* gallium aluminum arsenide (Ga2AlAs3) in P3m1, (11-20) surface plane, thickness t = 6.0 Å: CHGNet 0.3.0 (machine-learned potential) surface energy σ 0.3 J/m²
* gallium aluminum nitride (GaAl2N3) in Pm, Ga-site In (In_{Ga}) (site 1 of 2), 1/4 substitution: HSE06@PBE calculated width of the largest electronic gap close to EF 3.780 eV, calculated highest occupied to lowest unoccupied eigenvalue gap 3.780 eV; vs measured: GaAl2N3 (alloy, P63mc): band gap = 4.87 eV (film, optical transmittance and reflectance)
* Zr4NiPd3Sn4 intermetallic in P-43m: DFT-PBE cell volume per atom 21 Å^3/atom
* Ge2BiSbS5 in R3m, neutral Sb-on-Bi antisite defect (Sb_{Bi}), 36 atoms per supercell, pure elements as reference: LAK (remark: doubtful: it includes the strain energy of another functional's geometry) ΔEf 0.1 eV
* tin silicide (SnSi2) in P3m1, neutral Sn-on-Si antisite defect (Sn_{Si}) (next to 1 Si and 3 Sn), supercell of 24 atoms, under silicon-rich conditions: DFT-PBE (remark: doubtful) ΔEf 0.0 eV
* RuCoNiGe6 in Imm2, (110) surface, 13.1 Å film: DFT-PBEsol surface energy σ 1.0 J/m²
* hafnium niobium nitride (Hf3Nb5N8) in Pmm2, N-site As (As_{N}) (site 2 of 4), 1/16 substitution: DFT-PBE (remark: doubtful: it includes the strain energy of another functional's geometry) substitutional energy 5.4 eV
* Ga4SeS3 in P3m1, As substituting for S (site 2 of 3), 1 in 12: PBE+D3(BJ) (remark: doubtful) total spin magnetic moment of the cell 0.222 Bohr magnetons, maximum local spin moment 0.033 Bohr magnetons